[r2SCAN] tetragonal YOF, +1.5% shear, axes [110] and [001]: calculated band gap = 5.59 eV [expt.: unstrained YOF (R-3m): band gap 7.2 eV (powder)]
[HSE06] Ni1 Sn1 (space group P213, no. 198): calculated band gap = 0.00 eV
[HSEsol] As1 Ta1 Y1 (space group I4/mmm, no. 139), (001) in-plane biaxial strain of +2.25%, no out-of-plane cell relaxation: calculated band gap = 0.00 eV
[HSE06] VAu4 (space group I4/m) (remark: not the ground state): calculated band gap = 0.00 eV
[revPBE0] Al1 Ga2 N1 P2 (space group Imm2, no. 44), (001) in-plane biaxial strain of -3%, no out-of-plane cell relaxation: calculated band gap = 1.76 eV
[PBEsol] ordered PbMgS1.5Se0.5 (space group Pmm2, no. 25): calculated band gap = 0.71 eV
[HSE06] RbCdIrBr4Cl2 (space group C2): calculated band gap = 3.35 eV
[r2SCAN] Cs2LiAg3Cl4I2 (space group P1): calculated band gap = 3.11 eV
[r2SCAN+D3(BJ)-ATM] Ag1 S1 Se1 Y1 (space group P21, no. 4): calculated band gap = 1.42 eV
[HSE06] Al1 Ba1 Sc1 (space group P4/nmm, no. 129): calculated band gap = 0.00 eV
[HSE06] Cs1 Hf2 N3 (space group P-3m1, no. 164): calculated band gap = 2.02 eV
[r2SCAN-L] CdPt2Si2 (space group C2/m), on the lattice of MgPt2Si2: calculated band gap = 0.00 eV
[HSE06] ordered In0.2Ga0.2Al0.6N (space group R3m, no. 160), biaxially strained by +3% in the (0001) plane: calculated band gap = 2.49 eV
[r2SCAN+D4] P (space group Amm2, no. 38): calculated band gap = 1.11 eV [expt.: P (Cmce): band gap 0.32 eV (absorption edge from polarised infrared reflection)]
[TASK] ordered AlAs0.25Sb0.75 (space group R3m, no. 160): calculated band gap = 1.63 eV
[HSE06] Pb3 S4 Se1 Sn2 (space group R3m, no. 160): calculated band gap = 0.35 eV
[HSE03] P1 Si1 Ta1 (space group P4/nmm, no. 129): calculated band gap = 0.00 eV
[OFR2] Mo1 Ta3 (space group Immm, no. 71), keeping the Zr3Mo lattice: calculated band gap = 0.00 eV
[DD-r2SCANH] CsLiS (space group P4/nmm): calculated band gap = 4.43 eV
[SCAN+rVV10] As1 Ga3 P2 (space group I-4m2, no. 119), keeping the Al3P2As lattice: calculated band gap = 1.58 eV
[GW (G0W0@PBE)] Cr3Si (space group Pm-3n): calculated band gap = 0.00 eV [expt.: band gap 0 eV (A15, metallic, no gap)]
[r2SCAN] Ag2 In1 La1 Zn1 (space group Cmcm, no. 63): calculated band gap = 0.00 eV
[HSE06+D3] Br1 I2 Sc1 (space group C2/m, no. 12): calculated band gap = 2.27 eV
[HSEsol] Pb4SnTe5 (space group R-3m): calculated band gap = 0.92 eV [expt.: Pb0.8Sn0.2Te (alloy, Fm-3m): band gap 0.21 eV (300 K, p-type, near-surface region, from extrapolation of capacitance curve, electrolyte capacitance-voltage)]
[HSE06] ordered Hf0.5Zr0.5NbGe (space group I4mm, no. 107): calculated band gap = 0.00 eV
[HSE06] V5Ni (space group P2/m): calculated band gap = 0.00 eV
[r2SCAN] Ca1 F8 Hg3 (space group Pm-3m, no. 221): calculated band gap = 2.27 eV
[HSE06] Ba1 Ca2 O3 (space group Immm, no. 71), keeping the BaSr2O3 lattice: calculated band gap = 3.92 eV
[TPSS] ordered Si0.625Ge0.375 (space group P-43m, no. 215): calculated band gap = 0.53 eV
[optB86b-vdW] RbScC2O6 (space group R-3): calculated band gap = 3.31 eV
[DD-PBE0] PbGeTeO6 (space group P312): calculated band gap = 4.15 eV
[HSE06] Ba6 Hf1 O8 (space group Fm-3m, no. 225): calculated band gap = 3.83 eV